DFT results

1. A-type yttrium(III) oxide(10-11) surface (#164), film thickness 22.1 Å: DFT (r2SCAN) theoretical VBM–CBM gap 0.85 eV [experiment: bulk Y2O3 (Ia-3): band gap 5.6 eV (approximate)]
2. Pb8Te, (001)-oriented slab, ≈10-Å-thick layer: DFT-PBEsol theoretical VBM–CBM gap 0.00 eV
3. LaSc2Al2 (P4/mbm), (100) surface, 4.3 Å film: HISS+SOC theoretical VBM–CBM gap 0.00 eV
4. MgHf5Ir6 (#71): rev-vdW-DF2 theoretical VBM–CBM gap 0.00 eV
5. AlB2-type ZrB2 (P6/mmm), (10-11) surface, 6.5 Å film: DFT (r2SCAN) theoretical VBM–CBM gap 0.00 eV
6. MnS2 (R-3m), sheet, 4 layers: vdW-DF2 theoretical VBM–CBM gap 0.00 eV [experiment: bulk MnS2 (Pa-3): band gap 2.0 eV (approximate value quoted from Zhou et al.)]
7. Ni3AuBi8 (#148): HISS theoretical VBM–CBM gap 0.00 eV
8. MgYPdAg (F-43m): rVV10 theoretical VBM–CBM gap 0.00 eV
9. TiVO4(010) surface (#44), film thickness 7.5 Å: HSEsol theoretical VBM–CBM gap 1.34 eV
10. Hf2TiSnS6Se2 (#8): HSE06+D3(BJ) (remark: doubtful) theoretical VBM–CBM gap 0.37 eV
11. Sr8Bi3SbO2 (#38): MS-PBEl (remark: doubtful: a reported test of magnetic order or of stability may not show what is said of it) theoretical VBM–CBM gap 1.12 eV
12. BeZnTe2 (P3m1), (11-20) surface, 8.2 Å film: PBEsol+D3(BJ) theoretical VBM–CBM gap 2.10 eV
13. Zr2NbSe6 (#12): BEEF-vdW theoretical VBM–CBM gap 0.00 eV
14. Ir2RhAl8, (001)-oriented slab, thickness: approx. 11 Å, indexing: ordered cell: PBEsol+DMFT theoretical VBM–CBM gap 0.00 eV
15. ordered Zr0.75Ti0.25Rh(110) surface (#123), film thickness 11.0 Å: hybrid DFT (HSE06) theoretical VBM–CBM gap 0.00 eV
16. Li4YLu3Pt4Ge4 (#215): ωB97X theoretical VBM–CBM gap 4.53 eV
17. YPt2Al(10-10) surface (#194), film thickness 3.7 Å: DFT-PBEsol theoretical VBM–CBM gap 0.00 eV
18. ScAgCuIn(110) surface (#216), film thickness 11.5 Å: hybrid DFT (HSE06) theoretical VBM–CBM gap 0.00 eV
19. Pd2NiF8(100) surface (#12), film thickness 4.5 Å: hybrid DFT (HSE06) (remark: not the ground state) theoretical VBM–CBM gap 0.00 eV
20. scheelite yttrium niobate(001) surface, film thickness 8.2 Å: HSE12 theoretical VBM–CBM gap 5.86 eV [experiment: bulk YNbO4 (C2/c): band gap 4.4 eV (transmittance)]
21. thallous fluoride(010) surface (#59), film thickness 17.8 Å: WC theoretical VBM–CBM gap 3.22 eV
22. La2AsSb (P4/mmm), (110) surface, 15.7 Å film: r2SCAN+D3(BJ)-ATM theoretical VBM–CBM gap 0.00 eV
23. ordered Ta2.5Nb0.5Te4 (#6): DFT (r2SCAN) theoretical VBM–CBM gap 0.00 eV
24. Sc2AsTe (#194): HSE12 theoretical VBM–CBM gap 0.00 eV
25. ordered In0.2Ga0.8As (#8): HSE12s theoretical VBM–CBM gap 1.16 eV [experiment: In0.2Ga0.8As (alloy, F-43m): band gap 1.13 eV (film, 300 K, direct, epitaxial single crystal on (100) GaAs, n = 1e17 to 1e18 cm-3, electroreflectance)]
26. ditantalum silicide(100) surface (#62), film thickness 10.1 Å: HSE12s theoretical VBM–CBM gap 0.00 eV [experiment: bulk Ta2Si (I4/mcm): band gap 0 eV (metallic, no gap)]
27. TaNb2WS8 (Pmm2): PBEsol+DMFT theoretical VBM–CBM gap 0.00 eV
28. Zr4N3 (#139): hybrid DFT (HSE06) theoretical VBM–CBM gap 0.00 eV
29. CaPdIn2(001) surface (#63), film thickness 7.7 Å: HSE03 theoretical VBM–CBM gap 0.00 eV
30. MnCo4Al5 (P4/mmm), (110) surface, 4.0 Å film: optPBE-vdW theoretical VBM–CBM gap 0.00 eV
31. ordered GeS0.5Te0.5 (#26): r2SCAN+rVV10 theoretical VBM–CBM gap 0.83 eV
32. CrMnAl2 (P4mm), (110) surface, 4.1 Å film: hybrid DFT (HSE06) theoretical VBM–CBM gap 0.00 eV